{"compound": "TlPb2BiTe4", "space_group": "C2/m", "method": "r2SCAN+rVV10", "average volume per atom [Å³/atom]": 34.7}
{"compound": "Zr3NbBe3Si3", "space_group": "Amm2", "method": "r2SCAN meta-GGA", "average volume per atom [Å³/atom]": 15.0}
{"compound": "cadmium oxyorthosilicate", "space_group": "P-43m", "method": "HSE06 hybrid DFT", "average volume per atom [Å³/atom]": 13.0}
{"compound": "TlBi", "space_group": "Fm-3m", "method": "r2SCAN meta-GGA", "average volume per atom [Å³/atom]": 32.4}
{"compound": "SrGaSn", "space_group": "P3m1", "expt.": "SrGaSn (P63/mmc): volume 27.91 Å³/atom (diffraction)", "method": "r2SCAN meta-GGA", "average volume per atom [Å³/atom]": 28.8}
{"compound": "Li2SrMg5P2", "space_group": "P4/nmm", "method": "r2SCAN meta-GGA", "average volume per atom [Å³/atom]": 21.2}
{"compound": "Rh3HgInS2", "space_group": "R-3m", "method": "r2SCAN meta-GGA", "average volume per atom [Å³/atom]": 18.1}
{"compound": "YSb4Te3", "space_group": "Pm-3m", "method": "DFT (PBE)", "average volume per atom [Å³/atom]": 31.5}
{"compound": "CaNiSi3", "space_group": "I4mm", "method": "r2SCAN meta-GGA", "average volume per atom [Å³/atom]": 15.9}
{"compound": "Th2Si(P2O7)3", "space_group": "P21/m", "method": "r2SCAN meta-GGA", "average volume per atom [Å³/atom]": 14.4}
{"compound": "ScRu3C", "space_group": "Pm-3m", "method": "r2SCAN meta-GGA", "average volume per atom [Å³/atom]": 13.3}
{"compound": "LuYPd2", "space_group": "Fm-3m", "method": "r2SCAN meta-GGA", "average volume per atom [Å³/atom]": 20.7}
{"compound": "Sr2NbO4", "space_group": "P4/mmm", "method": "r2SCAN meta-GGA", "average volume per atom [Å³/atom]": 14.8}
{"compound": "ordered PtTe0.5Se0.5", "space_group": "R3m", "method": "r2SCAN+rVV10", "average volume per atom [Å³/atom]": 21.2}
{"compound": "CaYNi2O4", "space_group": "P4/mmm", "method": "r2SCAN meta-GGA", "average volume per atom [Å³/atom]": 11.4}
{"compound": "silver(I) nitrite", "space_group": "Imm2", "expt.": "volume 14.10 Å³/atom (diffraction)", "method": "HSE06+D3", "average volume per atom [Å³/atom]": 14.1}
{"compound": "Li3AuTe2", "space_group": "Ibam", "method": "r2SCAN+rVV10", "average volume per atom [Å³/atom]": 23.9}
{"compound": "Li3Pt", "space_group": "P63/mmc", "method": "r2SCAN meta-GGA", "average volume per atom [Å³/atom]": 14.0}
{"compound": "Ca2CoH4", "space_group": "I4/mmm", "method": "r2SCAN meta-GGA", "average volume per atom [Å³/atom]": 12.6}
{"compound": "ScZrPt2", "space_group": "P-3m1", "method": "DFT (PBEsol)", "average volume per atom [Å³/atom]": 17.9}
{"compound": "anyuiite (AuPb2)", "expt.": "volume 25.13 Å³/atom (diffraction)", "method": "r2SCAN meta-GGA", "average volume per atom [Å³/atom]": 26.2}
{"compound": "KNa3Mg4(BO3)4", "space_group": "R3", "method": "r2SCAN meta-GGA", "average volume per atom [Å³/atom]": 11.9}
{"compound": "Pt3TlAs", "space_group": "P4mm", "method": "r2SCAN meta-GGA", "average volume per atom [Å³/atom]": 18.9}
{"compound": "zirconium nitride iodide", "space_group": "P42/nmc", "method": "r2SCAN+rVV10", "average volume per atom [Å³/atom]": 24.2}